First-principles data

With LAK, we obtain for Ba3ZrSn2O9 in P4/mmm, no. 123 (at a pressure of 8 GPa) a calculated band gap of 3.3 eV.
Calculations on Ba2ScTaO6 in Pmm2 with DFT-LDA yield a calculated band gap of 1.2 eV. Measurements on Ba2ScTaO6 (Fm-3m) find a band gap of 4.66 eV (powder, diffuse reflectance).
With HSE06@PBE, we obtain for InAl5Sb6 in Pmm2, no. 25 a calculated band gap of 1.6 eV.
Calculations on ordered Hf0.5Ti0.5NbO4 in Pm, no. 6 with DFT (PBEsol) yield a calculated band gap of 0.0 eV.
Calculations on BaZrSe3 in P6_3/mmc, no. 194 (at the lattice parameters of BaZrS3) with PW91 yield a calculated band gap of 0.0 eV.
Calculations on YScInN3 in P3m1, no. 156 (+4.5% shear, axes [11-20] and [1-100]) with DFT (PBE) yield a calculated band gap of 1.0 eV.
Calculations on HfO2 in C2/m, no. 12 (+1.6% (100) biaxial strain, out-of-plane dimension fixed) with GLLB-SC yield a calculated band gap of 7.9 eV. As measured, unstrained HfO2 (monoclinic, P21/c) has a band gap of 5.7 eV.
With GW (G₀W₀@PBE), we obtain for hexagonal ZnS a calculated band gap of 3.2 eV. When it is measured, the band gap is 3.91 eV (2H, 2 K, gap at Gamma).
With HSE06@PBE, we obtain for ordered AlP0.5As0.5 in R3m, no. 160 ((0001) in-plane biaxial strain of +2.4%) a calculated band gap of 2.1 eV.
Calculations on VSnSe4 in P2/m, no. 10 with DFT-LDA yield a calculated band gap of 0.0 eV.
Calculations on YGa4N5 in C2/m, no. 12 with DFT (PBEsol) yield a calculated band gap of 1.5 eV.
Calculations on 2H-CuInO2 in P6_3/mmc, no. 194 (+3% uniaxial deformation along [0001], cell otherwise fixed) with HSE06 hybrid DFT yield a calculated band gap of 1.5 eV.
With optB88-vdW, we obtain for ordered Cd0.75Zn0.25S in Cm, no. 8 (under uniaxial strain of +2.4% in the [100] direction) a calculated band gap of 1.2 eV.
With DFT-LDA, we obtain for Hf2TiNbN4 in Cmmm, no. 65 ((001) in-plane biaxial strain of +1%) a calculated band gap of 0.0 eV.
With HSE06@PBE, we obtain for ordered In0.5Ga0.5AlS3 in Cm, no. 8 a calculated band gap of 3.3 eV.
With DFT-LDA, we obtain for PdPt5 in P-6m2, no. 187 a calculated band gap of 0.0 eV.
With HSE06@PBE, we obtain for GaAl2BN4 in Pm, no. 6 a calculated band gap of 4.0 eV.
With r2SCAN meta-GGA, we obtain for Sr2BiTaO6 in Pmm2, no. 25 (at a pressure of 2 GPa) a calculated band gap of 2.0 eV.
Calculations on Cd4ZnSe5 in I-4m2 (-0.8% uniaxial strain along [001]) with HSEsol yield a calculated band gap of 1.5 eV.
Calculations on MnCoPdNi in Pmmm, no. 47 (+1% (001) biaxial strain, out-of-plane dimension fixed) with DFT (PBEsol) yield a calculated band gap of 0.0 eV.
With DFT (PBE), we obtain for YLuO3 in P-3m1, no. 164 ((0001) in-plane biaxial strain of +1%) a calculated band gap of 4.0 eV.
With HSE03, we obtain for PbFe2TiO6 in R3, no. 146 (at the lattice parameters of PbFe2SnO6) a calculated band gap of 2.3 eV.
Calculations on Mn2Co2N in Cmmm, no. 65 (under uniaxial strain of +1% in the [100] direction) with DFT (PBEsol) yield a calculated band gap of 0.0 eV.
Calculations on Ba2ScNbO6 in Fm-3m (on the lattice of Ba2YNbO6) with PBE0 yield a calculated band gap of 4.7 eV.
With HSE06@PBE, we obtain for ordered Na0.5Li0.5BF4 in Amm2, no. 38 a calculated band gap of 10.5 eV.
Calculations on TlLiI2 in P4/mmm, no. 123 with HSE06 hybrid DFT yield a calculated band gap of 2.2 eV.
Calculations on ordered Mg0.5Zn0.5O in P-4m2, no. 115 ((110) in-plane biaxial strain of -2.4%) with HSE06@PBE yield a calculated band gap of 3.6 eV. Measurements on Mg0.5Zn0.5O (alloy) find a band gap of 4.5 eV (film).
With DFT (PBE), we obtain for ordered Sn0.5Ge0.25Si0.25Se2 in Pmmm, no. 47 a calculated band gap of 0.0 eV.
Calculations on ordered In0.5Ga0.5Sb in P3m1, no. 156 with mBJ yield a calculated band gap of 0.0 eV. In the lab, In0.5Ga0.5Sb (alloy, F-43m) shows a band gap of 0.43 eV.
With DFT (PBEsol), we obtain for La2AuPb3Si3 in Amm2, no. 38 (at a pressure of 1 GPa) a calculated band gap of 0.0 eV.
Calculations on PbCdSeTe in R3m, no. 160 (at the lattice parameters of HgCdSeTe) with DFT-LDA yield a calculated band gap of 0.0 eV.
With PBE+D3(BJ), we obtain for W3VS8 in P-6m2 (-2.25% biaxial strain in the (0001) plane, other dimensions held) a calculated band gap of 0.0 eV.